Simulation summary

- 19H-SiC, +2.25% biaxial strain in the (11-20) plane: DFT (r2SCAN) theoretical band gap Eg 2.11 eV; vs experiment: unstrained SiC (phase not stated): band gap = 2.3 eV (298 K, one of two polymorphs)
- RuMn₃O₈ [Pm]: MACE-MPA-0 (machine-learned potential) (remark: not the ground state) cell volume per atom 11.3 A^3/atom
- AlBN₂ [P3m1], +4.5% biaxial strain in the (0001) plane: HSE06@PBE theoretical band gap Eg 5.64 eV
- ZrFeAuIn [P4mm]: DFT (PBEsol) net spin moment 0.31 μB per atom
- ordered InTe₀.₅Se₀.₅, two-dimensional structure, -2% biaxial strain in its plane: rSCAN (remark: doubtful) VBM depth below vacuum 5.55 eV
- L12 LaSn3 [Pm-3m], +2.25% uniaxial strain along [001]: DFT (LDA) (remark: doubtful) electronic density of states near the Fermi level (within about 0.2 eV) 0.612 states/eV per atom, ⟨vF⟩ 5.930 10⁵ m/s
- In3Ga2As5 [R3m], +0.8% biaxial strain in the (11-20) plane: DFT (LDA) cell volume per atom 25.7 A^3/atom
- Fe2WMoO8 [P2], -0.8% biaxial strain in the (010) plane: DFT (PBE) a-axis length 4.656 Å, cell parameter along the b axis 5.763 Å, lattice parameter c 4.939 Å, volumetric mass density 6.508 g/cc, ⟨dNN⟩ 1.896 Å, shortest O–X distance (X in the first shell) 1.814 Å
- PbSnI₆, two-dimensional structure, +2.4% biaxial strain in its plane: GLLB-SC theoretical lowest direct bandgap 1.999 eV
- orthorhombic RbH2PO4 [Fdd2]: DFT (r2SCAN) energy relative to the P21/c phase -9.06 meV per atom
- YSc [P6̄m2], -2.4% biaxial strain in the (0001) plane: SCAN cell volume per atom 27.9 A^3/atom
- Hf2ZrTi2N5 [I4/mmm], +1.5% biaxial strain in the (001) plane, other dimensions held: DFT (LDA) electronic density of states near the Fermi level (within about 0.2 eV) 0.410 states/eV per atom
- NbMo [Cmmm]: DFT (PBE) DOS at the Fermi level 0.610 states/eV per atom, ⟨vF⟩ 7.843 10⁵ m/s, G_VRH 73.84 GPa, Young's modulus (Voigt–Reuss–Hill average) 198.8 GPa, Poisson's ratio (Voigt–Reuss–Hill average) 0.346, polycrystalline longitudinal elastic wave velocity vl 5.796 km/s
- CoNiSi [F-43m]: DFT (PBE) (remark: doubtful) cell volume per atom 12.9 A^3/atom
- Sb₂Te₃, two-dimensional structure: MACE-MPA-0+D3(BJ) (machine-learned potential) (remark: without LO-TO splitting) top zone-centre optical mode 179 cm⁻¹
- VReS₃Se [P3m1], on the lattice of SnReS3Se: DFT (LDA) electronic density of states near the Fermi level (within about 0.4 eV) 0.625 states/eV per atom, degree of spin polarisation around EF -9.72 %, largest local magnetic moment (spin contribution) 0.576 μB
- Zr₃V₂S₂Se₈ [P3m1]: DFT (PBE) net spin moment 0.14 μB per atom
- KZnLuH₆ [P3m1]: DFT (PBEsol) ΔHf -0.17 eV per atom
- InTe [Pnnm]: MACE-MPA-0 (machine-learned potential) (remark: doubtful: it relaxed to a cell whose proportions differ from the given one's by over 8%) lowest Γ-point phonon frequency excluding acoustic modes (imaginary reported as negative) 26.86 cm⁻¹
- KBiZr₂O₆ [I4̄2m]: HSEsol theoretical band gap Eg 3.43 eV
- ordered Sn₀.₅Si₀.₅O₂ [Cmmm], -1% uniaxial strain along [001]: PET-OMat-S (machine-learned potential) cell volume per atom 10.2 A^3/atom
- Li₂La₂Ti₃O₁₀ [I4/mmm], +0.75% biaxial strain in the (110) plane: DFT (PBEsol) cell volume per atom 11.5 A^3/atom
- Sn₃PO₄F₃ [R3], +1% biaxial strain in the (0001) plane: DFT (PBE) cell volume per atom 19.2 A^3/atom; vs experiment: unstrained Sn3PO4F3 (R3): volume = 17.34 Å³/atom (diffraction)
- TaTiAl2 [I4/mmm]: WC electronic density of states near the Fermi level (within about 0.2 eV) 0.641 states/eV per atom, ⟨vF⟩ 3.844 10⁵ m/s